First-principles data

compound	functional	spin moment per Cu atom [μ_B]	experimental value
triclinic cupric tungstate	HSEsol	0.76	ordered moment = 0.67 μB (triclinic cuproscheelite, for Cu)